Simulation summary

Calculations on FeGe(OH)6 [P1] with r2SCAN+D4 yield a compression modulus of 88 GPa. Experiment gives FeGe(OH)6 (tetragonal stottite, P42/n) a bulk modulus of 78.4 GPa (single crystal, 300 K, high-pressure single-crystal X-ray diffraction). With optB86b-vdW, we obtain for CaZnOS [P63mc] a cell parameter a of 3.746 angstrom and a c-axis length of 11.332 angstrom. Measurements on it find a = 3.757, c = 11.404 Å. With MS2, we obtain for B2 RuHf a heat of formation of -0.84 eV per atom. Experiment gives it a formation enthalpy of -183.6 kJ/mol (calorimetry). With AM05, we obtain for wolframite WNiO4 a spin magnetic moment μS on the nickel atom of 1.41 μ_B. Measurements on it find an ordered moment of 2.25 μB (single crystal, for Ni, single-crystal neutron diffraction).